Calculated properties

formula, space group, method, elastic constant C12 [GPa], elastic constant C44 [GPa], largest spin moment on one atom [μB], experimental value
Co, Fm-3m, DFT-PBE, 170.5, 142.8, 1.680, "C12 160 GPa (298 K), C44 92 GPa (298 K); Co (cubic close-packed (fcc), nanocrystalline, Fm-3m): ordered moment 1.8 μB (film, 21.6 nm, for Co, 300 K, SQUID magnetometry)"